[HSE06+D3(BJ)] C₅H₃At₂N (Fmm2, #42): bulk modulus B = 12 GPa
[PBEsol] Cu3Au-type Cu₃Pd, -2% uniaxial strain parallel to [111]: V/N = 12.1 A^3/atom [measured: unstrained Cu3Pd (Pm-3m): volume = 12.56 Å³/atom (diffraction)]
[N12] Bi₂O₂Se (Immm, #71), lattice fixed to that of Bi₂O₂S (remark: doubtful): hole effective mass (harmonic mean over directions) = 0.617 m0 [measured: unstrained Bi2O2Se (I4/mmm): hole mass = 2.41 m_e (single crystal, longitudinal, ARPES)]
[PBEsol] kesterite Cu2ZnSiS4 (I-4): V/N = 17.5 A^3/atom [measured: Cu2ZnSiS4 (Pmn21): volume = 18.26 Å³/atom (296 K, diffraction)]
[HSE06+D3(BJ)] H₅NCl₂ (Imm2, #44): theoretical band gap E_g = 6.87 eV
[DD-RSH-CAM] Hf2TeOH2Br2 (Pm): theoretical smallest valence-to-conduction band gap at the same k-point = 2.261 eV, median photon energy hν for optical transitions = 6.510 eV
[r²SCAN] Al₆C₃N₂ (R-3m, #166), -0.5% uniaxial strain parallel to [1-100]: unit-cell parameter c = 40.23 Å, calculated density = 3.060 g/cm³, avg. NN distance r_NN = 1.896 Å, distance from aluminum to the closest atom in its first coordination shell = 1.815 Å, longest Al–neighbour distance in the first coordination sphere = 2.006 Å, average transverse strain = 0.137 % [measured: unstrained Al6C3N2 (R-3m): a = 3.248, c = 40.03 Å (X-ray diffraction), density = 3.076 g/cm³ (X-ray density, X-ray diffraction)]
[r²SCAN+rVV10] Sb₃Se₄ (R-3m, #166) (remark: doubtful: it includes the strain energy of another functional's geometry): E_f = -0.18 eV per atom
[r²SCAN] Co₃W (R-3m, #166), lattice fixed to that of NbCo₃: theoretical band gap E_g = 0.00 eV
[TASK] AlBiF₆ (R-3, #148): theoretical smallest valence-to-conduction band gap at the same k-point = 7.558 eV
[HSE06] InAl4As4Sb (I-4m2), +1.6% biaxial strain in the (001) plane: perpendicular strain ε_⊥ along the (001) normal = -1.599 %
[r²SCAN] Ga₂MgSe₂S₂ (C2, #5): bulk modulus B = 45 GPa
[AM05] SbNi₈CuSn₂ (P3m1, #156) (remark: doubtful: it includes the strain energy of another functional's geometry): E_f = -0.16 eV per atom
[r²SCAN] PtCo₄Mn (P2/m, #10): E_f = -0.11 eV per atom
[PBEsol] Be3CdHg3S7 (R3m), +1% uniaxial strain along [0001]: theoretical band gap E_g = 0.19 eV
[r²SCAN] NpCuPO (P4/nmm), +2.4% uniaxial strain along [001], other dimensions held: total magnetic moment per atom = 0.79 Bohr magnetons per atom
[LAK] ZnRu₃Si₂ (P4/mmm, #123), at 12 GPa: near-Fermi-level density of states (DOS, window half-width ≈ 0.2 eV) = 0.541 states/eV per atom
[LDA] simple hexagonal Si, starting from the P6/mmm structure: near-Fermi-level density of states (DOS, window half-width ≈ 0.4 eV) = 0.377 states/eV per atom
[PET-MAD-S 1.6 (machine-learned potential)] ordered Zr₂Zn₀.₅Cd₀.₅ (P4/nmm, #129): Hill shear modulus = 26.51 GPa, VRH Young's modulus = 71.72 GPa, elastic stiffness c11 = 115.0 GPa, elastic stiffness c12 = 42.54 GPa, elastic stiffness c13 = 80.55 GPa, elastic stiffness c33 = 115.7 GPa
[PBEsol] Hf₄CP (I4₁md, #109): near-Fermi-level density of states (DOS, window half-width ≈ 0.4 eV) = 0.461 states/eV per atom
[PBEsol] MgPbSrH₆ (P3m1, #156), sheared by +2.4% between the [0001] and [1-100] axes: median photon energy hν for optical transitions = 4.011 eV, E_strained − E_unstrained = 0.678 meV per atom, shear stress τ = 0.781 GPa
[r²SCAN] Pb4SnSe2Te3 (R-3m), +0.75% biaxial strain in the (0001) plane: E_strained − E_unstrained = 0.736 meV per atom, mean in-plane normal stress in the tension-positive convention = 0.497 GPa
[PBEsol+DMFT] Ni₂Pt₂Co₃Ru (P-4m2, #115), at 4 GPa: largest long-lived d-shell local moment in the paramagnetic state = 1.322 μB, highest instantaneous on-site magnetic moment of the d electrons = 1.774 μB, mass enhancement factor = 2.457
[HISS] La2Au6Al (P-3m1) (remark: doubtful): near-Fermi-level density of states (DOS, window half-width ≈ 0.2 eV) = 0.331 states/eV per atom